We ran PBE on a (11-20) slab of Ag1 Cl2 Li1 in R-3m (3.7 Å slab) (remark: doubtful: it includes the strain energy of another functional's geometry) and found that its surface energy is 0.05 J/m^2.
When LiNbO3 (lithium niobate) in C2/c is calculated with PBEsol, the mean atomic volume is 11.9 Å^3/atom. Experimentally, LiNbO3 (R3c) has a volume of 10.61 Å³/atom (293 K, diffraction).
When a (0 1 0) slab of Ag1 Al2 Cu1 in Cm (7.4 Å slab) is calculated with PBE+D3(BJ), the vacuum work function is 4.14 eV.
We ran PBE on a (0001) film of Co (about 8 Å thick) and found that its vacuum work function is 5.00 eV.
We ran LDA on Br2 Ca4 I2 Si1 in P-42m (remark: doubtful: the cell and its end members may not have kept one structure) and found that its formation energy referenced to the P-43m phases of Ca4SiBr4 and Ca4SiI4 is -1.108 meV per atom.
We ran r²SCAN on Cd1 Ge2 O7 Sn1 in C2 (remark: doubtful: it includes the strain energy of another functional's geometry) and found that its formation energy is -1.75 eV atom⁻¹.
When a (0 0 1) slab of Cd2 I1 P3 in C2/c (3.7 Å slab) is calculated with PBE (remark: doubtful: it includes the strain energy of another functional's geometry), the surface energy is 0.31 J/m^2.
When Ba1 Ca2 F6 in Immm is calculated with PBE, the shear modulus (VRH average) is 26.71 GPa, the modulus of elasticity (Hill average) is 70.76 GPa, the Hill-averaged Poisson ratio is 0.325, the polycrystalline longitudinal sound velocity is 5.199 km/s and the polycrystalline shear wave velocity is 2.650 km/s.
We ran PBEsol on a (10-10) slab of Fe1 Ni1 in R-3m (3.6 Å slab) and found that its average nearest-neighbour interatomic distance is 2.379 Å, its film thickness t from the outermost nuclear positions is 2.673 Å and its closest atom–atom distance is 2.370 Å.
We ran PBE+D3(BJ) on a sheet of SnSSe in Cm (2 layers) and found that its energy of cleavage is 0.35 J/m^2.
We ran r²SCAN+D3(BJ) on P substituting for S in Al2SeS in P-6m2 (1 in 8) and found that its largest single-site spin moment (m_max) is 0.193 Bohr magnetons.
We ran PBEsol on a (110) slab of Ni1 Pt1 (approximately 8 Å thick, {100} in cubic notation) and found that its magnetic moment is 0.55 Bohr magnetons per atom.
When Sn substituting for Al (10-fold site) in RuCuAl4 in R-3m (1 in 16) is calculated with PBE, the electronic DOS in a window of about ±0.4 eV centered on the Fermi energy is 0.384 states/eV per atom.
We ran PBE on a (0 0 1) slab of delta′-dititanium nitride (8.8 Å slab) (remark: doubtful: it includes the strain energy of another functional's geometry) and found that its surface energy is 1.85 J/m^2.
We ran r²SCAN on a (1 1 1) slab of Ga3 Ti1 in Pm-3m (11.4 Å slab) and found that its average nearest-neighbour interatomic distance is 2.703 Å, its film thickness t from the outermost nuclear positions is 9.602 Å and its closest atom–atom distance is 2.641 Å.
When Br4 Cl4 Hf1 Zr1 in P2 is calculated with PET-OMAD-S+D3(BJ) (machine-learned potential), the B_0 is 14 GPa.
We ran r²SCAN on OsSe2 in Pnnm (remark: doubtful: it includes the strain energy of another functional's geometry) and found that its formation energy is -0.28 eV atom⁻¹. Experimentally, OsSe2 (Pa-3) has a formation enthalpy of -136 kJ/mol, or -0.4698 eV/atom (powder, 298 K, torsion effusion decomposition pressures).
When a (11-20) slab of C1 Ge6 Si1 in P3m1 (9.6 Å slab) is calculated with r²SCAN (remark: doubtful: the gap is so narrow that the bands may be crossed or inverted), the computed band gap E_g is 0.07 eV.
We ran revPBE on the (010) surface of BaAl2Si2 in Pnma (4.3 Å film) and found that its ionization potential (IP) is 3.16 eV.
When the (10-10) surface of Ti2HfCN2 in P-3m1 (10.6 Å film) is calculated with LDA, the electronic DOS in a window of about ±0.2 eV centered on the Fermi energy is 0.373 states/eV per atom.
When a neutral native Mo interstitial in Mo3 Re1 S8 in Pmm2 (24 atoms per supercell) is calculated with LDA (remark: doubtful: the cells may differ in a second way, such as a distortion that only some of them made, so their differences needn't come from the stated change), the electronic DOS in a window of about ±0.4 eV centered on the Fermi energy is 0.314 states/eV per atom.
We ran PBEsol on a (1 0 0) slab of Ag2 Ce1 Se4 Y1 in C2/m (12.3 Å slab) and found that its electron affinity χ is 3.78 eV.
When a free-standing 2D crystal of Mo1 S6 Ta1 W1 is calculated with r²SCAN, the electronic DOS in a window of about ±0.4 eV centered on the Fermi energy is 0.269 states/eV per atom.
We ran r²SCAN+rVV10 on a (11-20) slab of Cu1 Ir1 in R-3m (8.0 Å slab) and found that its electronic DOS in a window of about ±0.2 eV centered on the Fermi energy is 1.146 states/eV per atom.